HSE06 run on CdP2 in Pna21, Fe substituting for Cd, 1 in 8 finished: calculated largest spacing between adjacent energy levels near the Fermi level = 1.822 eV, calculated gap between the highest occupied and lowest unoccupied levels = 1.822 eV, net spin magnetisation per cell = 4 μB, largest atomic spin magnetic moment = 3.545 μB; vs lab value: undoped CdP2 (P43212): band gap 2.02 eV (single crystal, 293 K)
r²SCAN+D3(BJ) run on TaWS3Se in Pm, Te substituting for S (site 6 of 6), 1 in 12 finished: lattice constant a = 5.725 Å, b-axis lattice constant = 3.301 Å, lattice parameter c = 12.61 Å, average of the 3 shortest interatomic distances from the doping site = 2.755 Å, change in average atomic volume = 2.907 %